Task: estimate the GGA-PBEsol result for BaMn2Bi2 (I4/mmm) (+3.6% biaxial strain in the (100) plane) (remark: doubtful: the gap is so narrow that the bands may be crossed or inverted).
Answer: computed lowest direct band-gap energy E_dir 0.073 eV

Task: estimate the GGA-PBEsol result for a two-dimensional structure of Sn3Se5S (+2% biaxial strain in its plane).
Answer: computed lowest direct band-gap energy E_dir 1.108 eV

Task: estimate the TPSS result for BaCdSbF (P4/nmm) (on the lattice of BaCdAsF).
Answer: computed lowest direct band-gap energy E_dir 0.382 eV

Task: estimate the rev-vdW-DF2 result for beta-bismuth monoiodide.
Answer: computed lowest direct band-gap energy E_dir 0.666 eV
Experiment gives it a band gap of 0.14 eV (ARPES on cleaved).

Q: What does GW (G₀W₀@PBE) give for InSc2BN4 (Cm)?
A: The computed lowest direct band-gap energy E_dir is 1.488 eV.

Task: estimate the HSE06@PBE result for Pb2Ge2Se3Te (Pm).
Answer: computed lowest direct band-gap energy E_dir 0.916 eV

Q: What does GGA-PBEsol give for AlSb (aluminum antimonide) (F-43m) (-1% uniaxial strain along [111])?
A: The computed lowest direct band-gap energy E_dir is 1.417 eV.
Measurements on unstrained AlSb (F-43m) find a smallest direct gap of 2.22 eV (300 K, optical).

Q: What does HSE06 hybrid DFT give for Na2LiS3 (Amm2) (+2% biaxial strain in the (001) plane, other dimensions held)?
A: The computed lowest direct band-gap energy E_dir is 2.749 eV.